Calculated properties

Ba2RuTaO6 (space group Fm-3m) by LDA -> near-Fermi-level density of states (DOS, window half-width ≈ 0.2 eV) 0.394 states/eV per atom, DOS spin polarization near EF -51.89 %, maximum spin magnetic moment on a single atom 0.698 μ_B
SiP2O7 (silicon pyrophosphate) (space group P6_3/m), +3% biaxial strain in the (0001) plane by LDA -> total energy per atom referenced to zero strain 9.576 meV/atom, mean in-plane stress σ∥ (positive = tensile) 4.347 GPa
low cristobalite (silicon dioxide), +2.25% shear strain between [110] and [001] by r²SCANh -> calculated bandgap 7.13 eV [experiment: unstrained SiO2 (amorphous, fused silica): band gap 9.0 eV (298 K)]
TiSiO4 (titanium orthosilicate) (space group Cmmm), on the lattice of GeSiO4 by HSE03 -> calculated Eg (direct) 2.368 eV
Cs2SnBrClI4 (space group I4mm), +3% biaxial strain in the (001) plane by PET-OMat-S+D3(BJ) (machine-learned potential) -> volume 42.3 Å³/atom
CoNi4Si10 (space group R-3m), -1.5% uniaxial strain along [0001] by GFN1-xTB (tight binding) -> volume 14.6 Å³/atom
Cd6ZnS7 (space group Cm), +3.38% shear strain between [100] and [010] by PET-OMAD-S (machine-learned potential) -> total energy per atom referenced to zero strain 2.226 meV/atom, shear stress 0.888 GPa
Hf3ZrO8 (space group C2/m) by PBE -> volume 12.6 Å³/atom
Mg2Zn2OF6 (space group Pmmn) by PBEsol -> volume 10.6 Å³/atom
LaCoO3 (space group Imma), no spin by PBEsol -> volume 10.8 Å³/atom [experiment: LaCoO3 (Pm-3m): volume 11.15 Å³/atom (diffraction)]
SnWO5 (space group C2) by HSE06 -> calculated bandgap 3.68 eV
WTiO4 (space group Pmmm) by PET-OMAD-S (machine-learned potential) -> volume 10.8 Å³/atom
Mg2SnSiN4 (space group Ama2) by MACE-MPA-0 (machine-learned potential) -> compression modulus 143 GPa
HfTa5C6 (space group P-3m1) by WC -> near-Fermi-level density of states (DOS, window half-width ≈ 0.4 eV) 0.294 states/eV per atom
PdAuSn8 (space group C222) by r2SCAN -> d_max from Pd to its first coordination shell 2.816 angstrom
AgLi7O4 (space group R-3m) by PBEsol -> E_f -1.43 eV per atom
Ba4PdO6 (space group R-3c) by PBEsol -> calculated Eg (direct) 1.267 eV
Bi2RuFeO6 (space group R3) by PBE -> DOS spin polarization near EF 32.77 %, maximum spin magnetic moment on a single atom 3.598 μ_B
ThPd2Si2 (space group I4/mmm), +1.6% biaxial strain in the (001) plane by PBEsol -> volume 17.7 Å³/atom
Sr3TiMoO7 (space group I4mm), +1% biaxial strain in the (100) plane by PBE -> c 20.98 angstrom, calculated density 5.271 g/cm3, mean NN distance 2.138 angstrom, minimum first-shell coordination distance d_min of O 1.958 angstrom, d_max from O to its first coordination shell 2.103 angstrom, relative change in the (100) interplanar spacing -0.562 %
GaB4P5 (space group Cm), -1.2% biaxial strain in the (001) plane by PBEsol -> total energy per atom referenced to zero strain 4.034 meV/atom, mean in-plane stress σ∥ (positive = tensile) -4.143 GPa
GeSi9 (space group I-4) by HSEsol -> calculated bandgap 1.07 eV
Li3Cl2Br (space group P-6m2) by PBE (remark: doubtful) -> hole eff. mass (directional harmonic avg.) 0.840 mₑ
Ni4TiAl3 (space group Im-3m), on the lattice of Ni4Al3Sn by PBEsol -> mean NN distance 2.542 angstrom, mean distance between the titanium site and the 8 closest atoms 2.542 angstrom